Computed values

scandium chloride (ScCl3) (C2/m) was studied in HSE, where its theoretical band gap equals 5.05 eV.
Pd5Se2 (C2/c) was studied in r²SCAN, where its E_f equals -0.20 eV atom⁻¹.
GeO4V (I4_1md) was studied in spin-polarised G₀W₀@HSE06, where its energy of the lowest unoccupied d state relative to the CBM (G0W0 on HSE06) equals 0.00 eV.
SbSi(0001) (P-6m2) was studied in r²SCAN, where its surface energy per unit area equals 0.01 J/m2.
The (10-11) surface plane of Mn5Co6Ga intermetallic (P-3m1) was studied in r²SCAN, where its surface energy per unit area equals 2.36 J/m2.
Within r²SCAN, the (010) surface plane of hafnium tungsten oxide (HfWO4) (Cmmm) is found to have a workfunction of 3.57 eV.
The (113) surface plane of nickel aluminum germanide (Ni6AlGe) (P4/mmm) was studied in r²SCAN, where its workfunction equals 4.67 eV.
Within r²SCAN, Co8Ge (I4/mmm) is found to have a strain at ultimate tensile strength (UTS) of 36 % and an ideal tensile strength along the c axis of 32.2 GPa.
yttrium aluminum oxide (Y4Al4O11) (P1) was studied in r²SCAN, where its cell volume per atom equals 10.7 A^3/atom.
Within r2SCAN+rVV10, Ba3O5Si (I4/mcm) is found to have an E_f of -3.23 eV atom⁻¹.
Within the RPA on formation and cohesion (on r2SCAN's orbitals), calcium magnesium nitride (CaMg2N2) (P-3m1) is found to have a RPA cohesive energy of 3.72 eV atom⁻¹ and a formation energy from exact exchange plus RPA correlation (EXX+RPA) of -0.95 eV atom⁻¹.
When LuO6RuSr2 (P21/c) is measured, the ordered moment is 2.1 μB (for Ru, by neutron diffraction). Within HSE, LuO6RuSr2 double perovskite is found to have a largest site-resolved magnetic moment of 1.66 μ_B, a net magnetization of 0.00 T and an energy gain of the FM state over the most stable alternative spin configuration of -25 meV per magnetic atom.
Li2PtGa intermetallic (F-43m) was studied in r²SCAN, where its E_f equals -0.69 eV atom⁻¹.
O4Y2(11-1) (C2/m) was studied in r²SCAN, where its surface energy per unit area equals 0.99 J/m2.
Within r²SCAN, Cr5SiB2 (I4/mcm) is found to have a largest site-resolved magnetic moment of 1.62 μ_B, a net magnetization of 0.00 T and an absolute value of the spin polarization at E_F of 0.00 %.
Within r²SCAN, scandium sulfide (Sc5S7) (C2/m) is found to have a bulk elastic modulus of 90 GPa.
In the lab, InAs (F-43m) shows a band gap of 0.42 eV (zinc blende). zinc-blende InAs (F-43m) was studied in HSE, where its theoretical band gap equals 0.43 eV.
PaZn3 intermetallic (P6_3/mmc) was studied in r²SCAN, where its E_f equals -0.06 eV atom⁻¹.
The (112) surface of Zr2Si (I4/mcm) was studied in r²SCAN, where its surface energy per unit area equals 2.15 J/m2.
lanthanum copper oxide (La4Cu2O) (I4/mmm) was studied in r²SCAN, where its cell volume per atom equals 25.6 A^3/atom.
Within r2SCAN+U, the (10-10) surface of Ca2MnF6 (P-3m1) is found to have a surface energy per unit area of 0.64 J/m2.
Within r²SCAN, lanthanum manganese silicide (LaMn2Si2) (I4/mmm) is found to have a modulus of rigidity of 68 GPa and an elastic modulus (E) of 161 GPa.
CaRhZn3 intermetallic (P4/nmm) was studied in r²SCAN, where its theoretical band gap equals 0.00 eV.
LiOsIr2 intermetallic (Imm2) was studied in r²SCAN, where its net spin moment equals 0.00 μB per atom.
Within r²SCAN, AlPSZn (R3m) is found to have a crystallographic density D_x of 3.17 g/cm³ and a crystal binding energy relative to isolated atoms of 3.55 eV atom⁻¹.
Within r²SCAN, L11 CuPt is found to have a modulus of rigidity of 82 GPa and an elastic modulus (E) of 218 GPa.
Within r²SCAN, Fe3Co7 intermetallic (P4/mmm) is found to have a bulk elastic modulus of 204 GPa.
Within r²SCAN, the (111) surface plane of cobalt gallium boride (Co21Ga2B6) (Fm-3m) is found to have a surface energy per unit area of 2.21 J/m2.
Within r²SCAN, the (010) surface plane of MnCo4Pb6 intermetallic (Cm) (remark: perhaps lowered by a distortion) is found to have a surface energy per unit area of 0.43 J/m2.
Br2Ca6HN3 (P-3m1) was studied in r²SCAN, where its net spin moment equals 0.00 μB per atom.
The (131) surface plane of MnCo6Al5 intermetallic (Cmmm) was studied in r²SCAN, where its surface energy per unit area equals 2.49 J/m2.
Ba4Si3Br2 (P21/m) was studied in r2SCAN+rVV10, where its E_f equals -1.15 eV atom⁻¹.